DFT results

compound	space group	system	functional	remark	result	observed
trigonal Rh3NiGa2	#164	+0.75% shear strain between [0001] and [11-20]	r²SCAN	doubtful: two programs disagree under PBEsol	spin polarisation near the Fermi level -60.97 %	-
Au2CrO2	P-3m1	+1% biaxial strain in the (0001) plane	AM05	-	spin polarisation near the Fermi level 87.42 %; largest spin moment on one atom 2.209 μB	-
hexagonal HfMnGe	#189	-	r²SCAN	doubtful: two programs disagree under PBEsol	spin polarisation near the Fermi level -11.01 %; largest spin moment on one atom 3.445 μB	-
hexagonal MnNbAl	#194	on the lattice of TiNbAl	r²SCAN	-	spin polarisation near the Fermi level 7.97 %; largest spin moment on one atom 3.646 μB	-
orthorhombic Nb3Ru6MnFe2	#71	-	PBEsol	-	spin polarisation near the Fermi level 1.40 %; shear modulus (Hill average) 98.21 GPa; Young's modulus (Hill average) 259.6 GPa; highest zone-centre vibration of the computed cell 254.7 cm⁻¹; largest spin moment on one atom 3.455 μB; energy of mixing from NbRu2Fe and NbRu2Mn in the Fm-3m structure 1.396 meV/atom	-
Pb2Fe2OS2F2	I4/mmm	at 2 GPa	PBEsol	doubtful: two programs disagree under PBEsol	spin polarisation near the Fermi level -22.73 %	-
rhombohedral CaCuF6	#148	+1.6% biaxial strain in the (0001) plane, other dimensions held	WC	-	spin polarisation near the Fermi level 99.93 %; largest spin moment on one atom 0.465 μB	-
hexagonal LaCo3Cu2	#191	-	HSE06	-	spin polarisation near the Fermi level 1.63 %; largest spin moment on one atom 1.839 μB	-
B19 TiAu martensite	-	+0.5% biaxial strain in the (001) plane	HSE06	-	spin polarisation near the Fermi level -20.07 %; largest spin moment on one atom 1.118 μB; energy relative to the unstrained cell 0.672 meV/atom; mean in-plane stress, positive in tension 1.085 GPa	unstrained TiAu (orthorhombic Pmma): ordered moment 0.15 μB (for Ti, neutron diffraction)
cubic ScCo4Au	#216	-	WC	-	spin polarisation near the Fermi level -80.64 %; largest spin moment on one atom 1.524 μB	-
trigonal ZrNb2ReS8	#156	-	r2SCAN+D3(BJ)	-	spin polarisation near the Fermi level -19.55 %; largest spin moment on one atom 0.482 μB	-
tetragonal ZrCrAu8	#83	-	LDA	doubtful	spin polarisation near the Fermi level 43.52 %	-
rhombohedral WCu5	#155	on the lattice of WPt5	TASK	-	spin polarisation near the Fermi level 16.32 %; largest spin moment on one atom 2.158 μB	-
orthorhombic Y2Mn2CoCuGe4	#21	-	MVS	doubtful	spin polarisation near the Fermi level -26.32 %	-
VMo2S3Se3	P3m1	-	PBEsol	-	spin polarisation near the Fermi level -9.61 %	-
tetragonal MnAgZnIn	#99	-1.5% uniaxial strain along [110]	AM05	doubtful	spin polarisation near the Fermi level -18.27 %; energy relative to the unstrained cell 0.919 meV/atom	-
cubic Co2Si (dicobalt silicide)	#225	-	PBEsol	doubtful	spin polarisation near the Fermi level -16.19 %; largest spin moment on one atom 0.182 μB	-
tetragonal CoPdCu2N	#123	-4.5% biaxial strain in the (001) plane, other dimensions held	r²SCAN	-	spin polarisation near the Fermi level -60.13 %; largest spin moment on one atom 1.619 μB; mean in-plane stress, positive in tension -23.67 GPa	-
Mn2CoSn	F-43m	-2% biaxial strain in the (111) plane	r²SCAN	doubtful: the run may have ended in a false, metastable or unconverged electronic or spin state	spin polarisation near the Fermi level -10.10 %; largest spin moment on one atom 3.886 μB	-
cubic CoPdAs	#216	on the lattice of RuPdAs	HSE06	-	spin polarisation near the Fermi level -8.07 %; largest spin moment on one atom 1.848 μB	-
tetragonal VNi2Pd	#123	-	r²SCAN	-	spin polarisation near the Fermi level 80.33 %; highest zone-centre vibration of the computed cell 268.1 cm⁻¹; largest spin moment on one atom 1.386 μB	-
L12 VPd3	-	-	r²SCAN	-	spin polarisation near the Fermi level 59.60 %; largest spin moment on one atom 1.676 μB	-
ErFe2Si2	I4/mmm	-1% biaxial strain in the (001) plane	PBEsol	-	spin polarisation near the Fermi level -77.08 %; largest spin moment on one atom 2.633 μB; mean in-plane stress, positive in tension -1.740 GPa	-
trigonal CaCo2O6	#162	-	HSE06	doubtful: the run may have ended in a false, metastable or unconverged electronic or spin state	spin polarisation near the Fermi level -100 %	-
cubic AgCr4NiSe8	#216	-	r²SCAN	doubtful: the run may have ended in a false, metastable or unconverged electronic or spin state	spin polarisation near the Fermi level -4.13 %	-
MnCuZn6	P4/mmm	+2% biaxial strain in the (001) plane	optB88-vdW	doubtful	spin polarisation near the Fermi level -22.79 %	-
ScTiAg2	Pmma	-	PBEsol	-	spin polarisation near the Fermi level 19.01 %	-
rhombohedral CrZnSn2O6	#146	-	PBEsol	doubtful	spin polarisation near the Fermi level 15.14 %	-
copper molybdate-III	-	-	PBEsol	not the ground state	spin polarisation near the Fermi level -15.13 %; largest spin moment on one atom 0.540 μB	-
MnSe2	P63/mmc	-	BEEF-vdW	not the ground state	spin polarisation near the Fermi level 61.45 %; largest spin moment on one atom 3.272 μB	MnSe2 (pyrite, Pa-3): ordered moment 5 μB (for Mn)
cubic NbRhBi	#216	-	r²SCAN	-	spin polarisation near the Fermi level 69.83 %; highest zone-centre vibration of the computed cell 186.5 cm⁻¹; largest spin moment on one atom 0.834 μB	-
cubic Nb4Rh4Bi3Sb	#215	-	PBEsol	-	spin polarisation near the Fermi level 29.16 %	-